LiPZn in F4̄3m; B3LYP; a 5.804 Å; vs measured: a = 5.76 Å
AsK₃Se₁₁Ta₂ in Cc; vdW-DF-cx; formation enthalpy -0.72 eV per atom
AlC₂Ti₃ in P6₃/mmc; MS2; speed of sound for longitudinal waves 9.12 km/s; transverse sound velocity 5.72 km/s; θ_Debye 805 K; vs measured: longitudinal speed of sound 8.88 km/s (polycrystal, ultrasonic pulse-echo), transverse speed of sound 5.44 km/s (polycrystal, ultrasonic pulse-echo), Debye temperature 758 K (polycrystal, from elastic constants, ultrasonic pulse-echo)
AlN in F-43m; revPBE (remark: without LO-TO splitting); highest optical phonon frequency at Γ 626 cm-1; vs measured: AlN (F-43m): highest zone-centre phonon 646 cm⁻¹ (film, infrared spectroscopic ellipsometry)
HgIn₂S₄ thiospinel; vdW-DF3-opt2; volume per atom 23.5 Å^3/atom; vs measured: volume 22.57 Å³/atom (diffraction)
marcasite-type OsSb₂; r2SCAN+rVV10; formation enthalpy -0.06 eV per atom; vs measured: formation enthalpy -22.2 kJ/mol (powder, high-temperature direct synthesis calorimetry)
B1 PbS; HSE; θ_Debye 233 K; vs measured: Debye temperature 227 K (cubic, single crystal)
delta-MoN in P6₃mc; PBE+U; volume per atom 11.3 Å^3/atom; vs measured: volume 10.01 Å³/atom (diffraction)
chalcopyrite CuInSe₂; AM05; aggregate shear modulus 23.4 GPa; isotropic modulus of elasticity E 62.2 GPa; aggregate Poisson's ratio 0.326; elastic constant C11 78.2 GPa; elastic constant C12 50.1 GPa; elastic constant C13 50.4 GPa; vs measured: shear modulus 21.81 GPa (polycrystal, 295 K, from pulse-echo speeds of sound), Young's modulus 68.8 GPa (chalcopyrite, ultrasound), Poisson's ratio 0.35 (polycrystal, 295 K, from pulse-echo speeds of sound)
pseudobrookite-type MgO₅Ti₂; vdW-DF3-opt2; formation enthalpy -3.21 eV per atom; vs measured: formation enthalpy -2509 kJ/mol, or -3.251 eV/atom (298 K, NIST-JANAF thermochemical tables)
rocksalt PbTe; r2SCAN+D4; volume per atom 34.5 Å^3/atom; vs measured: volume 29.18 Å³/atom (diffraction)
Bi₂Mo₂O₉ in P2₁/c; RPBE; volume per atom 16.8 Å^3/atom; vs measured: volume 14.81 Å³/atom (diffraction)
hexagonal close-packed Re; revTPSS; bulk modulus B0 401 GPa; vs measured: bulk modulus 372 GPa (300 K)
Cd₆Yb in I23; PBE+D3; formation enthalpy -0.20 eV per atom
C14 Cr₂Ti in P6₃/mmc; HSEsol; a 4.846 Å; unit cell dimension c 7.668 Å; vs measured: a = 4.932 Å (hexagonal)
MgO₅Te₂ in Pbcn; r2SCANh; ε∞ 3.95
EuIr2Si2 in I4/mmm; rev-vdW-DF2; Eu spin magnetic moment ms 6.60 μ_B
H₃KO₆Se₂ in Pbcn, structure relaxed with r2SCAN+rVV10; LC-ωPBE; calculated band gap 11.68 eV; vs measured: optical gap 4.88 eV (single crystal, 293 K, optical absorption edge)
tetragonal BaMoO₄; rVV10, under hydrostatic pressure; bulk modulus B0 66 GPa; vs measured: bulk modulus 56 GPa (scheelite, high-pressure synchrotron powder X-ray diffraction)
chalcopyrite CuFeS₂; r2SCAN+rVV10; atomization energy per atom 4.33 eV per atom
B2 AlCo; MS2; Co spin magnetic moment ms 0.63 μ_B
Fe₄O₅ in Cmcm; r2SCAN0; net magnetization 0.51 μB per atom
orthorhombic CaCl₂ in Pnnm; AM05; volume per atom 28.4 Å^3/atom; vs measured: volume 28.09 Å³/atom (diffraction)
orthorhombic Sb2Se3 in Pnma; r2SCAN0 (remark: without LO-TO splitting); highest optical phonon frequency at Γ 253 cm-1; vs measured: highest zone-centre phonon 213 cm⁻¹ (at 300 K, by Raman spectroscopy, on a single crystal)
cubic ClNaO₃; vdW-DF-cx; elastic constant C33 49.2 GPa; elastic constant C44 11.7 GPa; elastic constant C66 11.7 GPa; vs measured: C44 11.7 GPa (at 298 K, by ultrasonic pulse superposition, on a single crystal)
Cu₃LiS₄Ti in P4̄3m; r2SCAN0; calculated lowest direct bandgap 3.94 eV
wurtzite CdSe; r2SCANh; calculated band gap 1.64 eV; vs measured: band gap 1.7 eV (300 K)
Ba2ZnWO6 in Fm-3m; GGA-PBEsol; volume per atom 13.2 Å^3/atom; vs measured: volume 13.37 Å³/atom (diffraction)
zincospiroffite (O₈Te₃Zn₂); revPBE+D3; a 12.604 Å; lattice parameter b 5.221 Å; unit cell dimension c 11.804 Å; unit cell parameter beta 99.65 deg; vs measured: a = 12.673 Å (powder X-ray diffraction, on the paper's own axes)
ScCo2 in Fd-3m; revPBE+D3; Sc spin magnetic moment ms 0.21 μ_B; Co spin magnetic moment ms 1.01 μ_B
Cs₂F₆Hf in P3̄m1; vdW-DF3-opt2; a 6.349 Å; unit cell dimension c 4.944 Å; vs measured: a = 6.39, c = 5 Å (hexagonal, powder, X-ray diffraction card)
EuGeK₂Se₅ in P2₁/c; vdW-DF-cx (remark: in its own antiferromagnetic order); net magnetization 0.00 μB per atom